Computed values

When tetragonal K5Te3 (I4/m, no. 87) (compare: mixture) is calculated with LDA, the V0 (LDA) is 34.15 Å^3/atom and the E_f (LDA) is -1.011 eV/atom. As measured, K5Te3 (I4/m) has a volume of 38.71 Å³/atom (diffraction).